Computed values

We ran AM05 on cubic Hf₄BP₃ (Pm3̄m) and found that its average volume per atom is 16.5 Å³ per atom.

When B8 baria ((101̄0) in-plane biaxial strain of -3%) is calculated with LDA, the average volume per atom is 18.9 Å³ per atom.

When triclinic C₆H₆BIO₂ (P1̄) is calculated with r2SCAN+D3(BJ), the average volume per atom is 11.7 Å³ per atom. Experimentally, it has a volume of 12.37 Å³/atom (193 K, diffraction).

When rhombohedral TiTaV₂O₆ (R3) is calculated with MACE-MPA-0 (machine-learned potential), the average volume per atom is 11.3 Å³ per atom.

We ran r2SCAN on LaY3Ag4O4 (I4mm) (-1% biaxial strain in the (100) plane) and found that its average volume per atom is 18.8 Å³ per atom.

When cubic Cr₇Sn (Pm3̄) is calculated with PBEsol, the average volume per atom is 12.4 Å³ per atom.

When triclinic C₄N₅S₃ (P1̄) (at 1 gigapascals) is calculated with r2SCAN+D3(BJ), the average volume per atom is 12.8 Å³ per atom. Measurements on C4N5S3 (P-1) at ambient pressure find a volume of 14.26 Å³/atom (293 K, diffraction).

We ran PBEsol on trigonal In₃Al₃As₅Sb (P3m1) and found that its average volume per atom is 26.5 Å³ per atom.

We ran PET-MAD-S 1.6 (machine-learned potential) on tetragonal Cs₂SnCl₂At₂ (I4/mmm) (at 2 gigapascals) and found that its average volume per atom is 39.6 Å³ per atom.

We ran HSE06 on Cd2HgC3N6 (C2/m) and found that its average volume per atom is 13.7 Å³ per atom.

We ran BEEF-vdW on famatinite-type In₀.₇₅Ga₀.₂₅As (-3% uniaxial strain parallel to [001]) and found that its average volume per atom is 28.3 Å³ per atom.

When trigonal InGa₂TeSe₂ (P3m1) ((0001) in-plane biaxial strain of -1%) is calculated with r2SCAN+D3(BJ), the average volume per atom is 27.7 Å³ per atom.

When CuAlSiTe4 (I-4) is calculated with PBEsol, the average volume per atom is 28.7 Å³ per atom.

When tetragonal Mg₂HfPb (P4/mmm) is calculated with SCAN+rVV10, the average volume per atom is 21.1 Å³ per atom.

When triclinic C₁₆H₂₂Br₆F₂Sb₂Sn (P1̄) is calculated with HSE06+D3(BJ), the average volume per atom is 13.9 Å³ per atom.

When tetragonal Ir₈Ni (I4/mmm) (+1.5% uniaxial strain parallel to [100]) is calculated with PET-OMat-S (machine-learned potential), the average volume per atom is 14.3 Å³ per atom.

We ran BEEF-vdW on tetragonal Nd₂AlNO₃ (I4mm) and found that its average volume per atom is 12.5 Å³ per atom. In the lab, Nd2AlNO3 (I4mm) shows a volume of 12.28 Å³/atom (diffraction).

When PdTl6 (P4/mmm) is calculated with PBEsol, the average volume per atom is 26.7 Å³ per atom.

When cubic NaCaSb (F4̄3m) is calculated with N12, the average volume per atom is 32.5 Å³ per atom.

When orthorhombic Mo₃Pt₅ (Pmm2) (+2.4% uniaxial strain parallel to [100]) is calculated with PET-OMat-S (machine-learned potential), the average volume per atom is 15.6 Å³ per atom.

We ran MACE-MPA-0 (machine-learned potential) on monoclinic Mn₂Pt₃Ni₂ (Cm) and found that its average volume per atom is 14.1 Å³ per atom.

We ran PET-OMat-S (machine-learned potential) on monoclinic LiGe₂P₃ (Cm) and found that its average volume per atom is 20.7 Å³ per atom.

When cubic PdSi (palladium monosilicide) (F4̄3m) is calculated with PBEsol, the average volume per atom is 19.5 Å³ per atom. Experimentally, PdSi (Pnma) has a volume of 14.65 Å³/atom (diffraction).

When BaZrPbO5 (C2/c) is calculated with MACE-MPA-0 (machine-learned potential), the average volume per atom is 17.4 Å³ per atom.